First-principles data

Compound & Symmetry & System & Method & Result & expt. \\
\hline
Pd(IO3)2 & Pbca & on the r2SCAN+rVV10 structure & CAM-B3LYP & theoretical smallest direct band-gap energy E$_g$,dir 6.31 eV & - \\
A-type La$_2$O$_3$ & - & - & vdW-DF2 & G (polycrystalline average) 35.3 GPa; E (polycrystalline average) 95.5 GPa; ν$_{iso}$ 0.351; second-order elastic constant C$_{11}$ 183 GPa; second-order elastic constant C$_{12}$ 107 GPa; second-order elastic constant C$_{13}$ 71.6 GPa & - \\
Ba9SrTi10O30 & P4 & - & B3LYP & E$_{form}$ -3.38 eV/atom & - \\
spinel MnV$_2$O$_4$ & - & - & optB88-vdW & m$_{spin}$(Mn) 3.68 μ_B; m$_{spin}$(V) 1.38 μ_B & ordered moment 4.2 μB (for Mn, roughly, at 5 K, by neutron diffraction, on a powder), ordered moment 1.3 μB (for V, roughly, at 5 K, by neutron diffraction, on a powder) \\